First-principles data

Compound & Symmetry & Theory & G-modulus [GPa] & E-modulus [GPa] & expt. \\
\hline
orthorhombic AgCuHgZnBr$_6$ & P222$_1$, No. 17 & r2SCAN+rVV10 & 5 & 14 & - \\
β-NaFeO2-type MgSiN$_2$ & - & r²SCAN & 114 & 284 & shear modulus = 113 GPa (powder), Young's modulus = 281 GPa (powder) \\
triclinic Zn$_{11}$SiSb$_9$As & P1, No. 1 & r²SCAN & 37 & 91 & - \\
Ti2Ta2N5 & C2/m & r²SCAN & 179 & 441 & - \\
MgRhBi & F-43m & r2SCAN+rVV10 & 32 & 85 & - \\
wurtzite BeSe & - & r2SCAN+rVV10 & 56 & 137 & - \\
monoclinic NaN$_3$ & - & r2SCAN+rVV10 & 13 & 33 & - \\
rhombohedral Sc$_3$BN & R$\bar{3}$m, No. 166 & PBEsol & 68 & 170 & - \\
trigonal GaB$_4$N$_5$ & P3, No. 143 & r²SCAN & 205 & 505 & - \\
rhombohedral ordered MoTe$_{1.25}$Se$_{0.75}$ & R3m, No. 160 & r2SCAN+rVV10 & 29 & 70 & - \\
rhombohedral HoOs$_3$IrP$_{12}$ & R$\bar{3}$, No. 148 & r²SCAN & 130 & 318 & - \\
CmVO4 & P21/c & r2SCAN+U & 45 & 120 & - \\
rhombohedral Mg$_3$Ni$_4$O$_8$ & R$\bar{3}$m, No. 166 & r2SCAN+U & 106 & 264 & - \\
tetragonal GaAl$_2$As$_3$ & I$\bar{4}$m2, No. 119 & r2SCAN+rVV10 & 46 & 114 & - \\
hexagonal KGeSb & P6$_3$mc, No. 186 & r2SCAN+rVV10 & 20 & 49 & - \\
rhombohedral Y$_2$Bi$_2$Te$_3$ & R$\bar{3}$m, No. 166 & r2SCAN+D4 & 14 & 35 & - \\
orthorhombic Ba$_2$BiAlSe$_5$ & Pnma, No. 62 & r²SCAN & 17 & 42 & - \\
hexagonal WRu$_3$ & P6$_3$/mmc, No. 194 & r²SCAN & 173 & 443 & - \\
ScCoB2 & Pnma & r²SCAN & 138 & 337 & - \\
triclinic SrMo$_4$O$_8$ & P$\bar{1}$, No. 2 & r²SCAN & 61 & 154 & - \\
tetragonal LiNi$_4$O$_5$ & I4/m, No. 87 & r²SCAN & 97 & 248 & - \\
triclinic Mn$_3$ScO$_6$ & P1, No. 1 & r²SCAN & 82 & 214 & - \\
Sr2Y4Cu2Fe2O13 & C2/c & r2SCAN+U & 70 & 180 & - \\
orthorhombic NOF & Pnma, No. 62 & r2SCAN+rVV10 & 7 & 16 & - \\
orthorhombic NaAg$_3$Bi$_2$Ni$_4$V$_6$O$_{24}$ & I2$_1$2$_1$2$_1$, No. 24 & r2SCAN+U & 45 & 120 & - \\
Cs2MnAl(CN)6 & Fm-3m & r2SCAN+rVV10 & 27 & 72 & - \\
TiMo2ZnC2 & P63/mmc & r²SCAN & 132 & 331 & - \\
monoclinic FeCr$_2$Te$_4$ & C2/m, No. 12 & r²SCAN & 28 & 71 & - \\
Ti3Cu3O & Fd-3m & r²SCAN & 83 & 215 & - \\
fluorite-type SrF$_2$ & - & r2SCAN+rVV10 & 36 & 94 & shear modulus = 35 GPa (cubic, 293 K, polycrystal average from single-crystal data), Young's modulus = 90 GPa (cubic, polycrystal, 293 K, isotropic average from single-crystal data) \\
orthorhombic SrFe$_2$O$_4$ & Cmc2$_1$, No. 36 & r²SCAN & 34 & 89 & - \\
orthorhombic TlFe$_2$Te$_2$ & Cmmm, No. 65 & r²SCAN & 17 & 43 & - \\